DFT results

Task: estimate the r²SCAN+rVV10 result for hexagonal Ca2Ga2Br(0001) surface (P6_3/mmc).
Answer: work function 3.25 eV

Q: What does r²SCAN+rVV10 give for hexagonal Zr5Ge3 (P6_3/mcm)?
A: The volume is 19.7 Å³ per atom.

Task: estimate the r2SCAN result for orthorhombic YAl3Ge3(1 1 0) surface (Cmc2_1).
Answer: surface energy 0.84 J/m²

Task: estimate the r2SCAN result for cubic NiGaGe (F-43m).
Answer: formation energy -0.27 eV per atom

Task: estimate the r²SCAN+rVV10 result for face-centered cubic Pr(1 1 1) surface.
Answer: work function 3.27 eV
As measured, Pr (P63/mmc) has a work function of 2.7 eV (mean of literature values).

Task: estimate the r2SCAN result for orthorhombic LaInO3(1 2 1) surface.
Answer: ionization energy 6.01 eV

Task: estimate the r2SCAN result for orthorhombic SrFe2OS2 (Pmmn).
Answer: largest atomic moment 2.92 μB, magnetisation 0.00 T and lead of parallel spins over the best other order -78 meV per magnetic atom
As measured, it has an ordered moment of 3.31 μB (for Fe, 10 K, neutron powder diffraction).

Task: estimate the r2SCAN result for the (10-11) surface of Bi3MgO6 (R-3) (remark: perhaps lowered by a distortion).
Answer: surface energy 0.32 J/m²

Task: estimate the r2SCAN result for AgCu2AsTe4 (I-42m).
Answer: shear modulus 19 GPa and Young's modulus 50 GPa

Task: estimate the r²SCAN's bands fitted to HSE06's (with spin-orbit coupling) result for tetragonal CuGaSnSe4 (I-4).
Answer: band gap of the bands used, in HSE06 with spin-orbit coupling 1.34 eV

Task: estimate the r²SCAN+rVV10 result for InSnS3 (R-3).
Answer: magnetic moment 0.00 μB per atom

Q: What does PBEsol, with HSE06's band energies give for tetragonal AgAl3P2Te2 (P-4m2)?
A: The acoustic phonons' share of the holes' resistance, to the nearest 5% is 5 %, the momentum relaxation time of holes is 15 fs, the hole mobility along c, where the crystal is tetragonal, trigonal or hexagonal is 0.0 cm²/(V s), the hole mobility from full matrix elements, along the best axis is 61 cm²/(V s), the size of the Seebeck coefficient with 10¹⁸ holes per cm³, by that model is 560 μV/K and the holes' density-of-states mass on HSE06's bands is 3.16 mₑ.

Q: What does r2SCAN give for tetragonal YNi4P2 (P4_2/mnm)?
A: The bulk modulus is 182 GPa.

Q: What does HSE06 give for monoclinic KTlSe (P2_1/m)?
A: The magnetic moment is 0.00 μB per atom.

Task: estimate the r²SCAN+rVV10 result for tetragonal ZrCoGe2 (P4/nmm).
Answer: largest atomic moment 0.86 μB, magnetisation 0.00 T, size of the spin polarisation at Fermi level 0.00 % and lead of parallel spins over the best other order -9 meV per magnetic atom

Q: What does r2SCAN give for L12 YPt3(2 2 1) surface?
A: The surface energy is 1.87 J/m².

Task: estimate the r2SCAN result for orthorhombic TiWB3 (Cmcm).
Answer: density 9.51 g/cm³, energy above competing phases 2 meV/atom, cohesive energy 7.06 eV/atom and states at Fermi level 0.25 per eV per atom

Q: What does r2SCAN give for tetragonal Zr4CuAl(1 1 2) surface (I422)?
A: The work function is 3.76 eV.

Task: estimate the Boltzmann equation in r²SCAN result for BaY2O4 (Pnma).
Answer: share of the lattice thermal conductivity that is tunnelling between modes at 300 K by the Boltzmann equation in r2SCAN 7.13 %, ratio of the best direction's lattice thermal conductivity to the worst's at 300 K by the Boltzmann equation in r2SCAN 2.55, lattice thermal conductivity in its worst direction at 300 K by the Boltzmann equation in r2SCAN 3.39 W/(m K), mean width of the phonons, as a share of their frequency, in r2SCAN at 300 K 2.1 % and mean lattice thermal conductivity at 300 K by the Boltzmann equation in r2SCAN 5.34 W/(m K)
In experiments on BaY2O4 (Pnma), the thermal conductivity is 3.1 W/(m K) (orthorhombic, 298 K).

Q: What does r²SCAN+rVV10 give for Ag2GeTeS2 (Cmc21)?
A: The volume is 24.8 Å³ per atom.

Task: estimate the r²SCAN+U result for orthorhombic Mn2FeO5 (Cmcm).
Answer: density 4.63 g/cm³, energy above competing phases 54 meV/atom and states at Fermi level 0.13 per eV per atom

Q: What does r²SCAN+rVV10 give for tetragonal Ta4CoAs (I422)?
A: The volume is 15.8 Å³ per atom.

Q: What does Boltzmann equation in r²SCAN+U give for Li2CuW2O8 (P-1)?
A: The share of the lattice thermal conductivity that is tunnelling between modes at 300 K by the Boltzmann equation in r2SCAN+U is 8.00 % and the mean width of the phonons, as a share of their frequency, at 300 K by the Boltzmann equation in r2SCAN+U is 2.40 %.

Q: What does r²SCAN+rVV10 give for In8SbAs7 (F-43m)?
A: The bulk modulus is 58 GPa.

Task: estimate the r2SCAN result for tetragonal Nb7Mo5 (P4/mmm).
Answer: width of the hyperbolic range of photon energy 0.00 eV, chroma C* 2, lightness L* 81, redness a* 2, yellowness b* -1 and least plasma energy over polarisations 6.50 eV

Q: What does r2SCAN give for orthorhombic Lu3Ru2Ge3 (Cmcm)?
A: The shear modulus is 67 GPa and the Young's modulus is 169 GPa.

Task: estimate the AMSET without the carriers' screening of phonons (r²SCAN's bands fitted to HSE06's, with spin-orbit coupling) result for CdZn3Se4 (Pmn21).
Answer: mobility of holes at 600 K by AMSET 10 cm²/(V s), peak power factor with holes at 600 K by AMSET 6.9 μW/(cm K²), Seebeck coefficient with 10¹⁹ holes per cm³ at 600 K by AMSET 406 μV/K, peak figure of merit with holes at 600 K for an assumed lattice 0.32, mobility of holes at 600 K by AMSET along the second-best axis 10 cm²/(V s) and rate at which polar phonons scatter holes in the pure crystal at 600 K 189.2 per ps

Task: estimate the BSE on r²SCAN result for orthorhombic InVO4.
Answer: linear dichroism of the O K edge 3.25 Mb and depth of the O K edge's first peak under the conduction band by the Bethe-Salpeter equation 2.7 eV

Task: estimate the Boltzmann equation in the hybrid HSE06 result for Ga2GeSe (I-42d).
Answer: share of the lattice thermal conductivity that is tunnelling between modes at 300 K by the Boltzmann equation in HSE06 2.10 %, ratio of the best direction's lattice thermal conductivity to the worst's at 300 K by the Boltzmann equation in HSE06 1.02, lattice thermal conductivity in its worst direction at 300 K by the Boltzmann equation in HSE06 8.94 W/(m K), mean width of the phonons, as a share of their frequency, at 300 K by the Boltzmann equation in HSE06 1.27 %, mean lattice thermal conductivity at 300 K by the Boltzmann equation in HSE06 9.08 W/(m K) and mean lattice thermal conductivity in HSE06 at 300 K in grains of 20 nm 2.565 W/(m K)

Task: estimate the r²SCAN+rVV10 result for orthorhombic Rb2Te3 (Pnma).
Answer: calculated band gap 0.93 eV

Q: What does r2SCAN give for CrB-type NbB(1 3 1) surface (Cmcm)?
A: The work function is 3.50 eV.
Measurements on NbB (Cmcm) find a work function of 3.58 eV (extrapolated to 0 K from linear high-temperature dependence).

Task: estimate the r²SCANh result for tetragonal NaZn2GaTe4 (I-42m).
Answer: calculated least direct gap 2.02 eV, density 4.90 g/cm³ and energy above competing phases 48 meV/atom